Simulation summary

Experiment gives InP (F-43m) a hole mass of 0.6 m_e (300 K). With rev-vdW-DF2, we obtain for zinc-blende InP in F-43m a hole mass (harmonic mean over directions) of 0.071 m_e. With GGA-PBE, we obtain for Al2InN3 in No. 119 a volume of 12.3 Å³ per atom. Calculations on TaWMo2 in Fm-3m with r²SCAN (remark: doubtful) yield a mean Fermi velocity of 7.647 10⁵ m/s. Calculations on Cu2TaZr in No. 187 with GGA-PBEsol yield a resistivity times mean free path, ρλ (in the basal plane) of 13.29 10⁻¹⁶ Ω m², a resistivity times mean free path, ρλ (along c) of 15.00 10⁻¹⁶ Ω m², a Poisson's ratio (Hill average) of 0.366, a longitudinal speed of sound in a polycrystal of 4.273 km/s, a transverse speed of sound in a polycrystal of 1.963 km/s and an elastic Debye temperature of 262.4 K. Calculations on MoTaCN in P4/mmm with GGA-PBEsol yield a density of 12.13 g/cm³, a mean distance to the nearest neighbour of 2.167 Å, a lattice constant a of 3.064 Å, a lattice constant c of 4.417 Å and a mean distance from the Mo site to its 6 nearest neighbours of 2.181 Å. Calculations on CuGaNi in No. 156 with r²SCAN yield a volume of 12.2 Å³ per atom. In experiments on unstrained Ti (P63/mmc), the plasma energy is 2.52 eV (Drude fit by eye to infrared optical constants). Calculations on alpha-Ti in No. 194 (biaxial ε_∥ = -0.8%, (0001) plane) with r²SCAN yield a density of states within about 0.2 eV of the Fermi level of 0.897 states/eV per atom, a mean Fermi velocity of 2.994 10⁵ m/s, a Drude plasma energy (mean over directions) of 3.877 eV, a Drude plasma energy (in the basal plane) of 3.775 eV, a Drude plasma energy (along c) of 4.074 eV and a resistivity times mean free path, ρλ (mean over directions) of 12.16 10⁻¹⁶ Ω m². Calculations on LaOs2Si2 in No. 139 (fixed LaCo2Si2 cell) with GGA-PBEsol yield a mean distance to the nearest neighbour of 2.486 Å and a mean distance from the Os site to its 4 nearest neighbours of 2.348 Å.